geikielite (TiMgO₃) was studied in rVV10, where its volume equals 10.6 Å³ per atom. Experiment gives TiMgO3 (R-3) a volume of 10.26 Å³/atom (diffraction).

Within DFT (r2SCAN), YCl3 (C2/m) is found to have a volume of 32.1 Å³ per atom. In experiments on YCl3 (C2/m), the volume is 31.05 Å³/atom (diffraction).